Calculated properties

Q: What does HSE06@PBE give for a (0 1 0)-oriented M'-type YTaO₄ surface (16.6 Å film)?
A: The calculated direct band gap is 6.141 eV.
Measurements on bulk YTaO4 (C2/c) find an optical gap of 5.0 eV (single crystal, absorption edge from Tauc plots of polarized transmittance).

Task: estimate the HSE06@PBE result for CaBrCl in P2/m.
Answer: calculated direct band gap 6.356 eV

Task: estimate the PBE0@PBE result for the (110) surface of Li3Cl2I in I4/mmm (8.2 Å film).
Answer: calculated direct band gap 6.633 eV

Task: estimate the r2SCAN+D3(BJ) result for a two-dimensional (2D) nanosheet of ordered WS₁.₅Se₀.₅ in No. 6 (2 layers).
Answer: calculated direct band gap 1.815 eV

Q: What does PBE0@PBE give for a (0 0 1)-oriented HfSnO₄ surface in No. 14 (5.3 Å film)?
A: The calculated direct band gap is 4.999 eV.

Task: estimate the PBE0@PBE result for a (0 0 1)-oriented beta-Na₃PS₄ surface (17.3 Å film).
Answer: calculated direct band gap 4.241 eV
As measured, bulk Na3PS4 (P-421c) has a band gap of 4.05 eV (powder, UV-vis diffuse reflectance).

Q: What does HSE06@PBE give for the (010) surface of HfWN2O2 in Pc (15.1 Å film)?
A: The calculated direct band gap is 2.921 eV.

Q: What does HSE06@PBE give for the (010) surface of MgZn2Se3 in Imm2 (6.1 Å film)?
A: The calculated direct band gap is 3.173 eV.

Q: What does HSE06@PBE give for a (112̄0)-oriented In₂GaP₃ surface in No. 156 (10.1 Å film)?
A: The calculated direct band gap is 2.035 eV.

Task: estimate the r²SCAN result for the (010) surface of MgCd3O4 in Amm2 (8.6 Å film).
Answer: calculated direct band gap 1.050 eV

Q: What does PBEsol give for a (1 1 0)-oriented TiSnS₄ surface in No. 74 (7.6 Å film)?
A: The calculated direct band gap is 0.514 eV.

Task: estimate the PBE0@PBE result for a sheet of Hf2ZrSe6 in P-31m (4 layers).
Answer: calculated direct band gap 2.682 eV